ordered Pb₂SnS₁.₅Se₁.₅ [P1], Sn-site In (next to 2 S and 4 Se), 1 in 4
functional: GGA-PBEsol
a: 4.167 Å
lattice constant b: 7.302 Å
lattice parameter c: 11.13 Å
average nearest-neighbor distance at the 6-coordinate dopant site: 2.916 Å
ΔV/V (per-atom volumes): -0.980 %

Al₄Y₃Ge₂ [P31m]
functional: r²SCAN
a: 7.105 Å
lattice parameter c: 4.173 Å

TaVNi6 [Pmm2]
functional: r²SCAN
a: 4.141 Å
lattice constant b: 5.013 Å
lattice parameter c: 4.425 Å
density: 10.56 g/cc
mean nearest-neighbour distance: 2.460 Å
average distance from Ta to its 12 nearest neighbors: 2.557 Å

PbO [P2₁2₁2₁]
functional: HSE
a: 5.309 Å
lattice constant b: 5.641 Å
lattice parameter c: 11.06 Å
density: 8.951 g/cc
mean nearest-neighbour distance: 2.207 Å
smallest interatomic separation: 2.205 Å
measured: PbO (phase not stated): density 9.53 g/cm³ (specific gravity; yellow lead oxide, sold as litharge)

In₃MgSr [I-4m2]
functional: r²SCAN
a: 4.696 Å
lattice parameter c: 12.68 Å
measured: a = 4.689, c = 12.629 Å (single crystal, single-crystal X-ray diffraction)

1T-NbSe₂ [P-3m1]
functional: r2SCAN+D3(BJ)
a: 3.482 Å
lattice parameter c: 6.253 Å
density: 6.343 g/cc
mean nearest-neighbour distance: 2.599 Å
average distance from Nb to its 6 nearest neighbors: 2.599 Å
measured: a = 3.53, c = 6.29 Å (1T); NbSe2 (2H, P63/mmc): density 6.3 g/cm³

FeLa₂LiO₆ [R-3], La-site Lu, 12.5% Lu
functional: HSE
remark: not the ground state
a: 5.447 Å
lattice parameter c: 13.02 Å
average nearest-neighbor distance at the 9-coordinate dopant site: 2.555 Å
ΔV/V (per-atom volumes): -0.270 %

Zr₂Hf₃C₂N₃ [C2/m], Hf-site Ti (next to 3 C and 3 N), 1 in 9
functional: r²SCAN
a: 5.617 Å
lattice constant b: 3.239 Å
lattice parameter c: 13.35 Å
average nearest-neighbor distance at the 6-coordinate dopant site: 2.250 Å
ΔV/V (per-atom volumes): -1.074 %

ordered Ga₀.₂₅Al₀.₇₅Sb [I-42m]
functional: r²SCAN
a: 6.173 Å
lattice parameter c: 24.63 Å

NiLaN [P4₂/mmc]
functional: r²SCAN
a: 3.691 Å
lattice parameter c: 7.243 Å

Ga₄V₂Zr [I4/mmm]
functional: r²SCAN
a: 6.434 Å
lattice parameter c: 5.157 Å
density: 7.342 g/cc
mean nearest-neighbour distance: 2.579 Å
average distance from V to its 10 nearest neighbors: 2.643 Å
measured: a = 6.462, c = 5.207 Å

ordered GaSe₀.₅S₀.₅ [P-3m1]
functional: r2SCAN+D3(BJ)
a: 3.666 Å
lattice parameter c: 15.79 Å
density: 4.526 g/cc
mean nearest-neighbour distance: 2.392 Å
mean interlayer distance: 7.895 Å

HfO₂ [Pmn2₁]
functional: HSE
a: 3.404 Å
lattice constant b: 5.124 Å
lattice parameter c: 3.766 Å
density: 10.64 g/cc
mean nearest-neighbour distance: 2.065 Å
smallest interatomic separation: 2.055 Å
measured: HfO2 (tetragonal, P42/nmc): density 10 g/cm³

W₃Ti₅C₄ [R3m], W-site Hf (site 3 of 3), 1 in 12
functional: r²SCAN
a: 3.044 Å
lattice parameter c: 57.99 Å
average nearest-neighbor distance at the 3-coordinate dopant site: 2.233 Å
ΔV/V (per-atom volumes): 0.938 %

RhLiSe₂ [P-3m1]
functional: r²SCAN
a: 3.755 Å
lattice parameter c: 5.889 Å
density: 6.185 g/cc
mean nearest-neighbour distance: 2.571 Å
smallest interatomic separation: 2.516 Å

PdIrHfSc [F-43m]
functional: r²SCAN
a: 6.537 Å
density: 12.41 g/cc
mean nearest-neighbour distance: 2.830 Å
smallest interatomic separation: 2.830 Å

Sn2Ge3Si [Cm]
functional: r²SCAN
a: 7.267 Å
lattice constant b: 12.56 Å
lattice parameter c: 4.182 Å
density: 5.145 g/cc
mean nearest-neighbour distance: 2.486 Å
average distance from Si to its 4 nearest neighbors: 2.434 Å

PdBa₂Ge, (11-20) slab, about 9 Å thick (on the ordered crystal's own axes)
functional: GGA-PBEsol
a: 7.752 Å
lattice constant b: 9.017 Å
mean nearest-neighbour distance: 2.846 Å
z_max − z_min of the atomic positions: 6.782 Å

ordered HfS₁.₅Se₀.₅, Se-site P in a sheet, 1 in 6
functional: r²SCAN
a: 7.305 Å
z_max − z_min of the atomic positions: 3.243 Å
average nearest-neighbor distance at the 3-coordinate dopant site: 2.522 Å
change in the in-plane area per atom: -0.835 %

Al₃Ta₅ [Cmmm]
functional: r²SCAN
a: 8.549 Å
lattice constant b: 8.701 Å
lattice parameter c: 3.660 Å

MgCu6Al [P-6m2], Hg substituting for Al, 1 in 6
functional: r²SCAN
a: 5.228 Å
lattice parameter c: 4.258 Å
average nearest-neighbor distance at the 12-coordinate dopant site: 2.689 Å
ΔV/V (per-atom volumes): 1.255 %

Al₃RhRu₃Ti [P4mm]
functional: r²SCAN
a: 3.015 Å
lattice parameter c: 11.96 Å
density: 8.170 g/cc
mean nearest-neighbour distance: 2.576 Å
smallest interatomic separation: 2.552 Å

Sn₂PbCaO₆ [Amm2]
functional: HSE
a: 3.776 Å
lattice constant b: 7.705 Å
lattice parameter c: 9.847 Å

CuPt₆Fe [P4/mmm], Fe-site Ru, 1 in 4
functional: r²SCAN
a: 3.889 Å
lattice parameter c: 7.712 Å
average nearest-neighbor distance at the 12-coordinate dopant site: 2.748 Å
ΔV/V (per-atom volumes): 0.337 %

Ba₂CN₂Br₂ [C2/m], Br-site Se, 1 in 8
functional: HSE
a: 10.34 Å
lattice constant b: 4.654 Å
lattice parameter c: 7.924 Å
average nearest-neighbor distance at the 14-coordinate dopant site: 3.745 Å
ΔV/V (per-atom volumes): 0.352 %

MgTi4InN2 [P-6m2], F substituting for N, 1 in 8
functional: r²SCAN
a: 3.064 Å
lattice parameter c: 14.36 Å
average nearest-neighbor distance at the 6-coordinate dopant site: 2.265 Å
ΔV/V (per-atom volumes): 0.600 %

Au₄Pd₄Cr [I4/mmm]
functional: GGA-PBEsol
remark: not the ground state
a: 8.448 Å
lattice parameter c: 3.904 Å

RuCr₃ [P4/mmm]
functional: r²SCAN
remark: doubtful
a: 2.926 Å
lattice parameter c: 6.034 Å
density: 8.261 g/cc
mean nearest-neighbour distance: 2.542 Å
smallest interatomic separation: 2.522 Å

Ba5Ga5Sn [P-6m2], As substituting for Sn, 1 in 4
functional: r²SCAN
a: 5.966 Å
lattice parameter c: 10.98 Å
average nearest-neighbor distance at the 5-coordinate dopant site: 3.398 Å
ΔV/V (per-atom volumes): -1.241 %

Ga₂CuTe₄, (101) slab, about 10 Å thick (on the ordered crystal's own axes)
functional: GGA-PBEsol
a: 5.684 Å
lattice constant b: 13.45 Å
mean nearest-neighbour distance: 2.555 Å
z_max − z_min of the atomic positions: 9.179 Å

Mn2IrCo2CuAl2 [P-4m2]
functional: r²SCAN
a: 4.154 Å
lattice parameter c: 5.880 Å
density: 8.794 g/cc
mean nearest-neighbour distance: 2.535 Å
average distance from Cu to its 8 nearest neighbors: 2.541 Å

La2CrAl3 [P63/mmc]
functional: r²SCAN
a: 5.842 Å
lattice parameter c: 9.148 Å